Computed values

formula, symmetry, case, functional, remark, result, expt.
ruthenium nickel silicide (RuNiSi4), C2/m, "(100) facet, 18.6 Å thin film", DFT (PBE), -, work function 4.98 eV, -
niobium titanium oxide (NbTi3O8), Pmm2, "neutral vacant O site (site 5 of 6), 24-atom simulation cell", DFT (r2SCAN), -, density of states within about 0.4 eV of the Fermi level 0.424 states/eV per atom, -
magnesium zirconium oxide (MgZr2O5), Cmcm, "(001) facet, 5.2 Å thin film", DFT (PBEsol), -, mean distance to the nearest neighbour 1.935 Å; distance between the film's outermost nuclei 4.317 Å; shortest distance between two atoms 1.837 Å, -
GeSi3, P2/m, "neutral Si vacancy (next to 2 Ge and 2 Si), 32-atom cell, Si-rich", TPSS, doubtful: it includes the strain energy of another functional's geometry, defect formation energy 2.72 eV, -
2H-copper gallium oxide(10-10) slab, P63/mmc, 5.1 Å thin film, DFT (LDA), -, computed band gap 0.87 eV, "bulk CuGaO2 (phase not stated): optical gap 3.6 eV (direct absorption edge, at F and L points)"
scandium zinc aluminum oxide (ScZnAlO4), R3m, -, rigid-ion Morse (force field), -, lowest optical phonon at the zone centre (negative if imaginary) -180.8 cm⁻¹, -
titanium niobium carbide (TiNbC2), P4/mmm, -, DFT (PBEsol), -, density of states within about 0.2 eV of the Fermi level 0.319 states/eV per atom; mean Fermi velocity 6.411 10⁵ m/s, -
indium gallium telluride (In3GaTe4), I422, -, MACE-MPA-0 (machine-learned potential), doubtful: the cell and its end members may not have kept one structure, energy of mixing from InTe and GaTe in the I4/mcm structure 30.84 meV/atom, -
CrNb2CN2, Imm2, -, DFT (PBEsol), -, density of states within about 0.2 eV of the Fermi level 0.458 states/eV per atom; spin polarisation near the Fermi level 15.48 %; largest spin moment on one atom 1.660 μB, -
Bi5SbTe6, P3m1, "neutral vacant Te site (site 3 of 6), relative to the pure elements, supercell of 36 atoms", RPBE+D3, doubtful: it includes the strain energy of another functional's geometry, defect formation energy 1.77 eV, -
Ba4Hf2ZrPbO12, I4/mmm, -, DFT (PBE), -, shear modulus (Hill average) 85.07 GPa; Young's modulus (Hill average) 212.3 GPa; highest zone-centre vibration of the computed cell 746.7 cm⁻¹, -
intermetallic Ni2In3, P-3m1, -, DFT (PBE), -, volume 18.3 Å³ per atom, volume 17.65 Å³/atom (diffraction)